Q: What does PET-MAD-S 1.6 (machine-learned potential) give for AlO₄Ta (space group C2/m, monoclinic) (under uniaxial strain of +4.5% in the [010] direction, other dimensions fixed)?
A: The E_strain is 24.37 meV/atom and the uniaxial tensile stress (negative in compression) is 14.09 GPa.

Task: estimate the PBEsol result for CNNbTa (space group P3m1, trigonal).
Answer: E_form -0.69 eV per atom

Task: estimate the PBEsol result for a 2D slab of BiCl₄K (remark: doubtful).
Answer: electron effective mass m* 0.64 m₀

Task: estimate the WC result for AuIn₄ (space group C2/m, monoclinic).
Answer: density of electronic states g(E) within roughly 0.2 eV on either side of the Fermi level 0.415 states/eV per atom

Q: What does MACE-MPA-0 (machine-learned potential) give for a 2D slab of S₄TaW (uniaxially strained in-plane by +0.75%, normal to a shortest lattice vector)?
A: The minimum optical phonon frequency ω_min at the Γ point (imaginary modes negative) is 80.46 cm^-1.

Q: What does PBE give for HfIrMo₂O₈ (space group C2/m, monoclinic)?
A: The volume is 11.7 A^3/atom.

Task: estimate the GFN1-xTB (tight binding) result for CGe₃Si₃Ta (space group Pmm2, orthorhombic).
Answer: density of electronic states g(E) within roughly 0.2 eV on either side of the Fermi level 0.584 states/eV per atom

Task: estimate the HSE06 result for a 2D slab of CaCdCl₄.
Answer: EA 3.51 eV

Q: What does PBE give for Cu2Sc3GaO8 (space group R-3m) (+3% biaxial strain in the (11-20) plane)?
A: The maximum local spin moment is 0.589 Bohr magnetons, the E_strain is 12.05 meV/atom and the mean in-plane normal stress in the tension-positive convention is 5.415 GPa.

Q: What does WC give for CFe₃Zn (space group Pm3̄m, cubic)?
A: The volume is 10.5 A^3/atom.

Q: What does WC give for MgMnGe (space group P4/nmm) (-0.75% uniaxial strain along [001])?
A: The density of electronic states g(E) within roughly 0.2 eV on either side of the Fermi level is 0.572 states/eV per atom, the spin polarization ratio near the Fermi energy is -23.97 % and the maximum local spin moment is 2.085 Bohr magnetons.
Experimentally, unstrained MgMnGe (P4/nmm) has an ordered moment of 3.3 μB (for Mn, give or take 0.1, if the moments lie in the basal plane, at 2 K, by neutron diffraction).

Q: What does LDA give for GeN₂Zn (space group P6̄m2, hexagonal)?
A: The density of electronic states g(E) within roughly 0.2 eV on either side of the Fermi level is 0.314 states/eV per atom and the average electron speed at the Fermi level is 3.729 10⁵ m/s.